Computed values

[MACE-MPA-0 (machine-learned potential)] lanthanum yttrium lutetium oxide La2YLuO6 [Pm]: enthalpy of formation = -3.62 eV/atom
[DFT (PBEsol)] scandium rhodium cobalt phosphide ScRh3Co3P4 [Pm], -3.6% uniaxial strain along [010], other dimensions held (remark: doubtful): strain energy = 18.66 meV per atom
[DFT (PBEsol)] AuInO2 [R-3m], on the lattice of AgInO2: average nearest-neighbor distance ⟨dNN⟩ = 2.086 angstrom
[DFT (PBE)] barium copper phosphide BaCuP [P6_3/mmc]: density = 5.437 g/cm³, average nearest-neighbor distance ⟨dNN⟩ = 2.739 angstrom, a = 4.216 angstrom, c = 9.200 angstrom, mean distance d_avg of the 12 nearest atoms from the Ba site = 3.349 angstrom; vs experimental value: a = 4.239 Å (X-ray diffraction)
[DFT (PBE)] NiCu3 [Pmmm], -3.6% biaxial strain in the (001) plane: mean atomic volume = 11.3 Å³ per atom
[r²SCAN+rVV10] MoSSe [P-3m1] (remark: doubtful: it includes the strain energy of another functional's geometry): enthalpy of formation = -0.89 eV/atom
[DFT (PBE)] Ti3Al [Fm-3m]: computed electronic band gap = 0.00 eV; vs experimental value: Ti3Al (P63/mmc): band gap 0 eV (metallic, no gap)
[DFT (PBE)] α-SeSn [Pnma], +2.25% shear strain between [001] and [100]: conduction-band effective mass = 0.15 m_0
[DFT (PBE)] Ag2CdSe4Si [C2]: mean atomic volume = 27.3 Å³ per atom
[DFT (PBE)] hafnium tin oxide HfSn3O8 [P2/m], +2.4% biaxial strain in the (001) plane, other dimensions held: harmonic mean of the directional hole effective masses = 1.937 m_0, strain energy = 17.88 meV per atom, average in-plane stress (σxx + σyy)/2 (tensile > 0) = 8.866 GPa
[DFT-LDA] GeN2Zn [Ima2]: mean atomic volume = 13.1 Å³ per atom; vs experimental value: GeN2Zn (Pna21): volume 11.40 Å³/atom (diffraction)
[DFT (PBEsol)] L10 NiPt [P4/mmm], spins alternating (001) planes: mean atomic volume = 12.7 Å³ per atom
[LDA+SOC] GeSi3VW [P4mm]: DOS at EF = 0.330 states/eV per atom
[DFT (PBEsol)] indium gallium sulfide InGaS2, two-dimensional structure, +1% uniaxial strain along a shortest lattice vector, other dimensions held: conduction-band effective mass = 0.24 m_0
[DFT (PBEsol)] AsBiS3, two-dimensional structure, on the lattice of BiSbS3: electron affinity χ = 5.26 eV
[PBE0@PBE] CO4Si [P2_1], +0.8% biaxial strain in the (010) plane: computed electronic band gap = 9.33 eV
[PET-OMat-S+D3(BJ) (machine-learned potential)] WZ InP: Hill shear modulus = 31.23 GPa, modulus of elasticity (Hill average) = 80.51 GPa, c11 = 107.9 GPa, c12 = 47.83 GPa, c13 = 33.20 GPa, c33 = 128.2 GPa; vs experimental value: InP (F-43m): Young's modulus 89 GPa; InP (zincblende, F-43m): shear modulus 36.5 GPa (isotropic polycrystal average)
[DFT (PBEsol)] tetragonal perovskite BaO3Ti: mean atomic volume = 12.7 Å³ per atom; vs experimental value: volume 12.86 Å³/atom (diffraction)
[PBE+U] silver thallium chromium fluoride AgTl2CrF6 [Fm-3m]: mean atomic volume = 17.0 Å³ per atom
[DFT (PBEsol)] Sr3AsCl3 [Pm-3m], on the lattice of Sr3PCl3 (remark: without LO-TO splitting): highest optical phonon frequency at Γ = 190 1/cm
[DFT (PBEsol)] CN2Zr3 [P-3m1], +1.5% biaxial strain in the (11-20) plane: a = 3.282 angstrom, c = 8.055 angstrom, density = 7.018 g/cm³, average nearest-neighbor distance ⟨dNN⟩ = 2.289 angstrom, shortest center-to-vertex distance in the N coordination polyhedron = 2.279 angstrom, longest N bond length in the first coordination shell = 2.370 angstrom
[AM05] tantalum vanadium oxide TaVO5 [C2/m]: computed electronic band gap = 1.67 eV
[PET-OMAD-S (machine-learned potential)] niobium phosphide NbP [I4_1md]: Hill shear modulus = 93.24 GPa, modulus of elasticity (Hill average) = 237.9 GPa, c11 = 290.2 GPa, c12 = 153.2 GPa, c13 = 121.1 GPa, c33 = 237.2 GPa; vs experimental value: C11 350 GPa (tetragonal non-centrosymmetric, single crystal, 77 K, ultrasound pulse-echo), C33 280 GPa (tetragonal, 1.8 K, ultrasound pulse-echo with density)
[MACE-MPA-0 (machine-learned potential)] GeO4Zn3 [P4/mmm]: enthalpy of formation = -1.20 eV/atom